Within r²SCAN+rVV10, NaYbO₂ (sodium ytterbium oxide) [R3̄m] is found to have a volume of 12.8 Å³ per atom.

TiMnCoGa intermetallic [F4̄3m] (-2.4% (001) biaxial strain) was studied in DFT-LDA, where its volume equals 11.5 Å³ per atom.

Within MS0, bcc elemental tin [Im3̄m] is found to have a density of states within about 0.2 eV of the Fermi level of 0.540 states/eV per atom, a mean Fermi velocity of 15.90 10⁵ m/s and an energy relative to the diamond structure of 58.52 meV/atom.

BaAl₂SnO₆ (barium aluminum tin oxide) [P4/mmm] was studied in r2SCAN meta-GGA, where its energy of formation equals -2.50 eV per atom.

Within MVS, CuCr₅Se₈ (copper chromium selenide) [F4̄3m] is found to have a density of states within about 0.4 eV of the Fermi level of 0.281 states/eV per atom, a spin polarisation near the Fermi level of 95.20 % and a largest spin moment on one atom of 3.557 μB.

Within r2SCAN meta-GGA, In2Fe2SbTe3 [Imm2] is found to have a density of states within about 0.2 eV of the Fermi level of 1.003 states/eV per atom, a spin polarisation near the Fermi level of -50.17 % and a largest spin moment on one atom of 3.139 μB.

Within PBE0, Mg₂Zn₃S₄Se [I4̄m2] is found to have a theoretical band gap of 4.24 eV.

Within DFT (PBEsol), Pt₃ZnPbSb (platinum zinc lead antimonide) [Amm2] is found to have a density of states within about 0.4 eV of the Fermi level of 0.369 states/eV per atom.

tetragonal La-327 was studied in optB88-vdW, where its density of states within about 0.4 eV of the Fermi level equals 0.237 states/eV per atom, its spin polarisation near the Fermi level equals -16.05 % and its largest spin moment on one atom equals 0.269 μB. In experiments on La3Ni2O7 (Cmcm), the ordered moment is 0.66 μB (powder, for Ni, 4 K, muon spin rotation).

Nb₄Ga₃ intermetallic [P6/mmm] (+1% axial strain in the [11̄00] direction) was studied in DFT (PBEsol), where its density of states within about 0.2 eV of the Fermi level equals 0.844 states/eV per atom, its energy relative to the unstrained cell equals 0.897 meV/atom and its uniaxial stress, positive in tension equals 1.883 GPa.

Within DFT (PBEsol), MgCu2TiSe4 [I-4] is found to have a volume of 22.4 Å³ per atom.

Within MACE-MPA-0 (machine-learned potential), Cd₆STe₅ [P3m1] is found to have an energy of formation of -0.49 eV per atom.

Mg₂Hg₃Se₅ (magnesium mercury selenide) [I4̄m2] was studied in PET-MAD-S 1.6 (machine-learned potential), where its bulk modulus equals 47 GPa.

Zn₂GeSiAs₄ [I4̄2m] was studied in HSE06 hybrid DFT, where its theoretical band gap equals 0.46 eV.

TaVNi₁₂Ga₂ intermetallic [I4/mmm] was studied in DFT (PBEsol) (remark: doubtful: the average over energy may be far from the value at the Fermi level itself, and can even change the other way), where its density of states within about 0.4 eV of the Fermi level equals 0.570 states/eV per atom.

Within PET-OMAD-S (machine-learned potential), PtHg₄Cu₃ intermetallic [Pmmm] is found to have a bulk modulus of 125 GPa.